DFT results

Nb3Co8Zn (P3m1)
functional: DFT-HSE06
computed energy gap: 0.0 eV

La2MnIr3P4 (P-4m2)
functional: DFT-r2SCAN
computed energy gap: 0.0 eV

silica (P6_322), -3% uniaxial strain along [1-100]
functional: DFT-HSE06
remark: doubtful: the cells may differ in a second way, such as a distortion that only some of them made, so their differences needn't come from the stated change
computed energy gap: 7.4 eV
experimental value: unstrained SiO2 (amorphous, fused silica): band gap = 9.0 eV (298 K)

K2TeI6 (I4/m)
functional: DFT-PBEsol
computed energy gap: 1.5 eV
experimental value: K2TeI6 (P21/c): optical gap = 1.38 eV (optical)

CaSnCl4 (C2/m), +2.4% biaxial strain in the (100) plane
functional: rev-vdW-DF2
computed energy gap: 2.9 eV

TaPtS2Se2 (P2/m), at 2 GPa
functional: OFR2
computed energy gap: 0.0 eV

Mg4Au3Ga (R-3m)
functional: DFT-HSE06
computed energy gap: 0.0 eV

Fr3CuAg2P2 (C2/m)
functional: DFT-PBEsol
computed energy gap: 1.1 eV